DFT results

formula  symmetry  case  theory  result  measured
Mo  Im-3m  -  HSE06  atomic volume 15.4 Å³ per atom  volume 15.59 Å³/atom (diffraction)
PdNiCuGa  No. 119  -  PBEsol  softest optical mode frequency at q = 0 (negative if unstable) 143.5 cm^-1; e-ph resistivity at 300 K (I ∥ ab) 5.536 μΩ·cm; 300 K lattice-scattering resistivity along c 2.795 μΩ·cm; electron-phonon interaction constant lambda 0.148; electron mean free path λ (300 K) 25.24 nm  -
bromargyrite (AgBr)  -  -  r2SCAN+D3(BJ)  calculated E_gap 1.25 eV  band gap 2.5 eV (powder, UV-vis diffuse reflectance)
K2LiScI2Br4  No. 87  -  PBEsol  transverse wave speed cT in a polycrystalline solid 1.667 km s⁻¹; Debye temperature derived from elastic moduli 176.2 K  -
Sc4Zr2Al2ON  I4/mmm  on the lattice of Sc4Zr2In2ON  PBEsol+SOC  near-Fermi-level density of states (DOS, window half-width ≈ 0.2 eV) 0.672 states/eV per atom  -
InB3P3As  No. 156  -  LDA  heat of formation -0.05 eV per atom  -
ScHf4Ti  No. 38  -2.4% (100) biaxial strain  PBEsol  softest optical mode frequency at q = 0 (negative if unstable) 84.87 cm^-1  -
ordered In0.25Ga0.75N  No. 160  shear strain of +1.5% between the [1-100] and [11-20] directions  HSE06  calculated E_gap 1.71 eV  In0.25Ga0.75N (alloy, P63mc): band gap 2.55 eV (film, 105 nm, 295 K, optical transmission)
YLuAgO2  No. 107  -  MACE-MPA-0 (machine-learned potential)  highest zone-center phonon frequency of the computed cell 547.6 cm^-1; mixing energy relative to Y2AgO2 and Lu2AgO2 in the I4/mmm structure 3.219 meV atom⁻¹  -
rock-salt SrSe  No. 225  -  HSE06  calculated E_gap 3.11 eV  optical gap 3.73 eV (NaCl type, 300 K, absorption edge)
Ti2LiSb3  P-4m2  -  PBEsol  single-crystal elastic constant C33 156.9 GPa; single-crystal elastic constant C44 39.77 GPa; isotropically averaged Drude plasma energy 2.687 eV; in-plane Drude plasma frequency 2.909 eV; bare c-axis plasma frequency ωp,c 2.177 eV; orientation-averaged ρλ product 20.33 10⁻¹⁶ Ω m²  -
Sn2PtSSe5  No. 156  pressure: 4 GPa  HSE06  calculated E_gap 0.31 eV  -
LaCoAs  No. 109  -  PBEsol  transverse wave speed cT in a polycrystalline solid 2.301 km s⁻¹; Debye temperature derived from elastic moduli 285.1 K  -
NaScBi2O6  No. 146  +3% (0001) biaxial strain  r²SCAN  atomic volume 14.4 Å³ per atom  -
MgB2C2  No. 58  pressure: 20 GPa  r²SCAN  unit-cell edge length a 4.468 Å; length of lattice vector b 6.645 Å; c-axis length 2.715 Å; theoretical density 2.883 g cm⁻³; mean distance to the closest neighbouring atom 1.680 Å; distance from magnesium to the closest atom in its first coordination shell 2.233 Å  -
CaAgI5Br  P1  -  HSE06  softest optical mode frequency at q = 0 (negative if unstable) 24.72 cm^-1  -